wurtzite zinc monoxide [P63mc] by r2SCAN+rVV10 -> calculated band gap 1.19 eV; vs expt.: band gap 3.2 eV (300 K)
PtTi3 [Pm-3n], (110) surface by r2SCAN+rVV10 -> surface energy 2.55 J/m²
IrTeSe [Pnma] by r²SCAN -> magnetic moment 0.00 μB per atom
BN: monolayer hexagonal BN with 3 Si added, structure e5ae1c by r²SCAN -> energy from the start -1.08 eV
PbPdSr [Pnma] by r²SCAN -> magnetic moment 0.00 μB per atom
GeO5Pb3 [P21] by r²SCAN -> volume 17.2 Å³ per atom; vs expt.: volume 16.69 Å³/atom (diffraction)
O6SrTeZr [P312] by r2SCAN+rVV10 -> density 5.06 g/cm³, energy above competing phases 32 meV/atom, cohesive energy 5.64 eV/atom
ordered Ga0.75Al0.25Se [P3m1] by r2SCAN+rVV10 -> formation energy -0.72 eV per atom
LuNi4Sn [F-43m] by r²SCAN -> formation energy -0.36 eV per atom
hR24-tungsten triboride [R-3m], (10-11) surface by r²SCAN -> work function 6.00 eV
AcSi2Tc4 [Cmmm] by GGA-PBE -> volume 17.9 Å³ per atom
ScPtGa [Pnma] by r²SCAN -> density 9.94 g/cm³, energy above competing phases -67 meV/atom, cohesive energy 5.33 eV/atom, states at Fermi level 0.43 per eV per atom
Be2Pd [I4/mmm] by r²SCAN -> volume 11.4 Å³ per atom
FORh [P21/c] by r²SCAN -> bulk modulus 165 GPa
Si: the Si(001) surface with 1 B, 1 Cl and 3 H added, and 1 Si removed, structure 7ce710 by PBEsol -> energy from the start -0.13 eV
germanous oxide [Pnma] by vdW-DF3-opt2 -> calculated band gap 1.38 eV